Computed values

| Formula | Space group | Case | Functional | Remark | Top optical phonon [cm⁻¹] | experiment |
|---|---|---|---|---|---|---|
| hexagonal Ge1 Pb1 Ru6 | P-6m2 | - | SevenNet-l3i5 (machine-learned potential) | without LO-TO splitting | 200 | - |
| monoclinic ordered Sr$_{0.5}$Ca$_{0.5}$Mg$_{2}$Bi$_{2}$ | P2/m | - | SevenNet-l3i5 (machine-learned potential) | without LO-TO splitting | 214 | - |
| monoclinic Ge1 Si2 | C2/m | +1.2% axial strain in the [100] direction | PBEsol | without LO-TO splitting | 492 | - |
| L10 NiFe | P4/mmm | - | EAM (force field) | without LO-TO splitting | 512 | - |
| β-NiMn | - | - | PET-OMat-S (machine-learned potential) | without LO-TO splitting | 243 | - |
| rhombohedral Pb1 Se1 Sn1 Te1 | R3m | - | rVV10 | without LO-TO splitting | 120 | - |
| TiO2-II | Pbcn | - | GFN1-xTB (tight binding) | without LO-TO splitting | 706 | TiO2 (rutile, P42/mnm): highest zone-centre phonon 826 cm⁻¹ (Raman-active B2g mode) |
| PbZnTe2 | P-6m2 | - | PET-OMat-S+D3(BJ) (machine-learned potential) | without LO-TO splitting | 206 | - |
| monoclinic ordered Al$_{0.5}$In$_{0.5}$N | Cm | -0.75% biaxial strain parallel to (001) | r2SCAN | without LO-TO splitting | 719 | - |
| hexagonal As1 B1 | P6$_{3}$/mmc | - | LDA | without LO-TO splitting | 850 | As1 B1 (zinc blende, F-43m): highest zone-centre phonon 697.7 cm⁻¹ (single crystal, Raman spectroscopy) |
| alpha-NiS | P63/mmc | - | LDA | without LO-TO splitting | 309 | NiS (R3m): highest zone-centre phonon 370 cm⁻¹ (Raman) |
| rhombohedral ordered Ta$_{0.5}$Nb$_{0.5}$C | R-3m | -1.5% biaxial strain parallel to (0001) | PBE | without LO-TO splitting | 665 | - |
| antiperovskite Ti$_{3}$InN | - | +0.75% axial strain in the [110] direction | PBEsol | without LO-TO splitting | 613 | - |
| tetragonal Mo2 Si8 Ta1 W1 | I-4m2 | - | PET-OMAD-S (machine-learned potential) | without LO-TO splitting | 409 | - |
| wurtzite InSb | - | - | PBEsol | without LO-TO splitting | 175 | InSb (zincblende, F-43m): highest zone-centre phonon 179.6 cm⁻¹ (300 K, polarized micro-Raman) |
| cubic Fe1 Ru1 | Pm-3m | - | PET-OMat-S (machine-learned potential) | without LO-TO splitting | 201 | - |
| trigonal ordered Al$_{0.25}$Ga$_{0.75}$N | P3m1 | - | GFN1-xTB (tight binding) | without LO-TO splitting | 522 | - |
| monoclinic Fe1 Ru1 Se2 Te2 | P2/m | ε$_{biax}$ = +1.5% in the (100) plane, all other strains zero | PBE | doubtful; without LO-TO splitting | 272 | - |
| rhombohedral ordered KCl$_{0.5}$Br$_{0.5}$ | R-3m | +2.25% biaxial strain parallel to (0001) | PET-OMat-S (machine-learned potential) | without LO-TO splitting | 132 | - |
| Tl2Li2SnS4 | Ibam | - | MACE-MPA-0 (machine-learned potential) | without LO-TO splitting | 376 | - |
| cubic Cd3 Se4 Sr1 | Pm-3m | - | PET-OMat-S (machine-learned potential) | without LO-TO splitting | 210 | - |
| beta-NiZn | Pm-3m | -1.2% axial strain in the [001] direction | PBE | without LO-TO splitting | 237 | - |
| monoclinic ordered MgSn$_{0.5}$Si$_{0.5}$O$_{3}$ | Cm | - | PBEsol | without LO-TO splitting | 940 | - |
| HfNiPb | F-43m | - | LAK | without LO-TO splitting | 216 | - |